TmB2C2 (P4/mbm)
functional: DFT-PBE
bulk modulus: 185 GPa

Hf3Te2 (I4/mmm)
functional: DFT-PBE
bulk modulus: 31 GPa

Gd2NbPt5Se (P4/nmm)
functional: DFT-r2SCAN
bulk modulus: 137 GPa

Ni5PtAl4 (R-3m), no spin
functional: DFT-r2SCAN
bulk modulus: 189 GPa

PbCaLi2 (Fm-3m)
functional: DFT-r2SCAN
bulk modulus: 33 GPa

sodium trifluoroberyllate (Pm-3m)
functional: DFT-r2SCAN
bulk modulus: 116 GPa

V2NdBaO6 (P4/mmm)
functional: DFT-PBE
bulk modulus: 176 GPa

bismuth iron oxide (Pmc2_1)
functional: r2SCAN+U
bulk modulus: 102 GPa
lab value: BiFeO3 (R3c): bulk modulus 100 GPa (powder, synchrotron XRD in a diamond anvil cell at room temperature)

Al3Cu2Ti4B10 (Cmmm), spin-unpolarized
functional: DFT-r2SCAN
bulk modulus: 207 GPa

EuCa2SbO6 (R3)
functional: DFT-r2SCAN
bulk modulus: 116 GPa

RhNiHfSi (P6_3mc)
functional: DFT-PBE
bulk modulus: 183 GPa

YGdH4 (P4/mmm)
functional: DFT-r2SCAN
bulk modulus: 83 GPa

FeSeS (P21/c)
functional: DFT-r2SCAN
bulk modulus: 138 GPa

FeAs2O6 (P-31m)
functional: r2SCAN+U
bulk modulus: 163 GPa

V2Er3B10 (P6/mmm)
functional: DFT-PBE
bulk modulus: 208 GPa

BeTm2SiO6 (P2_1/c)
functional: DFT-PBE
bulk modulus: 186 GPa